Calculated properties

TlAgHfTe3 [#12], no spin; r2SCAN meta-GGA; calculated band gap: 0.00 eV
NbB [#225]; PBEsol, at 300 K with vibrations; volume at 300 K with vibrations by PBEsol: 12.07 Å³ per atom; vs expt.: NbB (Cmcm): volume = 11.39 Å³/atom (diffraction)
KSrRh4B4 [#123]; DFT (PBEsol); net moment: 0.00 μB/atom
Sr2PmAlO5 [#99]; DFT (PBEsol); rise of pressure for each kelvin at fixed volume and 300 K by PBEsol: 4.41 MPa/K
ZrIrBi [F-43m]; r2SCAN+rVV10; hole mass in the heaviest direction: 0.55 mₑ; holes' distance to the next band at their edge: 0.00 eV; electrons' least distance to the next band, among the states near their edge: 2.34 eV; holes' least distance to the next band, among the states near their edge: 0.00 eV
Mg2PdIn2 [#123], compare: mixture; RPBE; volume in RPBE: 22.08 Å³ per atom; formation energy in RPBE: -0.333 eV per atom
La2Pt2I [P63/mmc]; r2SCAN+rVV10 (remark: the magnetic order is undecided); net moment: 0.13 μB/atom
BaLa2PtO5 [#127]; a learned potential, at 300 K with vibrations, on a structure that the potential relaxed and DFT didn't; volume at 300 K with vibrations by a learned potential: 15.67 Å³ per atom; vs expt.: volume = 15.73 Å³/atom (diffraction)
Ruddlesden-Popper Ba2PbO4 [I4/mmm]; an independent-particle absorption spectrum (r2SCAN, shifted to r2SCAN+rVV10's gap); calculated height of the onset of absorption above the band gap: 0.54 eV
LiTa3Au2H4 [P4/mmm]; r2SCAN meta-GGA; highest vibration at Γ, without the longitudinal shift: 1368 cm⁻¹; lowest optical vibration: 52 cm⁻¹; frequency of H in step with its own copies: 1236 cm⁻¹
CsCuMgS2 [#119]; r2SCAN, of the electrons alone, at long wavelengths; refractive index: 2.125; birefringence: 0.151
ZnAu2O4 [#14]; r2SCAN meta-GGA; net moment: 0.00 μB/atom